First-principles data

[WC] Mg2CdZnO4 [Pmmm]: calculated band gap = 0.81 eV
[HSE06+D3(BJ)] ZrTi3Te8 [R-3m]: calculated band gap = 0.00 eV
[optB86b-vdW] Mg2Pb2PAs3 [C2]: calculated band gap = 0.00 eV
[DD-r²SCANH] tetragonal strontium titanate [I4/mcm]: calculated band gap = 3.82 eV [expt.: band gap 3.26 eV (perovskite, single crystal, 3 K, optical absorption)]
[rSCAN] SrMg5N2Sb2 [I4/mmm]: calculated band gap = 0.57 eV
[hybrid DFT (HSE06)] TlCu3S2 [C2/m]: calculated band gap = 1.21 eV
[TASK] SbNS2F6 [C2/m], under an applied pressure of 3 GPa: calculated band gap = 2.91 eV
[hybrid DFT (HSE06)] Ni2Si [Fm-3m], on the lattice of Ir2Si: calculated band gap = 0.00 eV [expt.: unstrained Ni2Si (Pnma): band gap 0 eV (metallic, no gap)]
[DFT (PBEsol)] Cs3KRb2Au3I3 [Cm]: calculated band gap = 3.01 eV
[B3LYP] In5P3As2 [Cm], at 2 GPa: calculated band gap = 1.34 eV [expt.: In5P3As2 (alloy, F-43m): band gap 0.93 eV (film, 4 K, photoluminescence)]
[hybrid DFT (HSE06)] Ca3In3S3I2Cl [Cm]: calculated band gap = 2.58 eV
[DFT (r2SCAN)] PbCdSnSe3 [P3m1], keeping the PbCdSnS3 lattice: calculated band gap = 0.00 eV
[hybrid DFT (HSE06)] TlNaS [P4/nmm]: calculated band gap = 1.93 eV
[hybrid DFT (HSE06)] germanium diselenide [I4/mcm]: calculated band gap = 0.00 eV [expt.: GeSe2 (P21/c): band gap 2.74 eV (at an unstated temperature)]
[HSE12s] nickel disulfide [P-3m1]: calculated band gap = 0.00 eV [expt.: NiS2 (vaesite, Pa-3): band gap 0.27 eV (300 K, approximate value)]
[DD-RSH-CAM] Cs2SeF2Cl4 [I4/mmm], ε_[110] = +2.25%, uniaxial: calculated band gap = 4.94 eV
[SCAN+rVV10] silver aluminum telluride [Pmn21], -1.6% equibiaxial strain in (100): calculated band gap = 0.19 eV [expt.: unstrained AgAlTe2 (chalcopyrite, I-42d): band gap 2.27 eV (300 K)]
[DD-RSH-CAM] Rb4ClBr3 [Pm-3m], ε_[110] = -2.4%, uniaxial: calculated band gap = 7.86 eV
[DFT (PBEsol)] Y2ScInN4 [Cmmm], under an applied pressure of 8 GPa: calculated band gap = 0.70 eV
[DFT (PBEsol)] La2InNiB2N2 [P-4m2]: calculated band gap = 0.00 eV
[DFT (PBEsol)] silver niobate [R-3c]: calculated band gap = 1.10 eV [expt.: AgNbO3 (phase not stated): band gap 2.86 eV]
[r²SCAN+D3(BJ)] Cs2KAlCl6 [Fm-3m]: calculated band gap = 5.55 eV
[hybrid DFT (HSE06)] SnPb3Ge8 [Cm]: calculated band gap = 0.00 eV
[DFT (PBEsol)] chalcopyrite-type zinc germanium phosphide, +1.2% equibiaxial strain in (001): calculated band gap = 1.04 eV [expt.: unstrained ZnGeP2 (I-42d): band gap 2.0 eV (single crystal, absorption edge and electroreflectance)]
[r²SCAN+D3(BJ)-ATM] In4C3 [R-3m]: calculated band gap = 0.00 eV
[hybrid DFT (HSE06)] YRhAuCu [Pmmm]: calculated band gap = 0.00 eV
[DFT (PBEsol)] GaAlN2 [Pmmn], -3% (100) biaxial strain, out-of-plane dimension fixed: calculated band gap = 2.45 eV
[DFT (LDA)] hexagonal chromium disilicide: calculated band gap = 0.32 eV [expt.: band gap 0.36 eV (single crystal, indirect, optical)]
[DFT (r2SCAN)] Si5GeSn4 [I-4m2], under an applied pressure of 4 GPa: calculated band gap = 0.44 eV
[hybrid DFT (HSE06)] Zn3S2Se [P31m]: calculated band gap = 2.99 eV
[hybrid DFT (HSE06)] PdAg5 [Cmmm], +1.6% equibiaxial strain in (100): calculated band gap = 0.00 eV
[SCAN0] Cu2CrS4 [P-42m], +2% biaxial strain in the (001) plane, other dimensions held: calculated band gap = 2.05 eV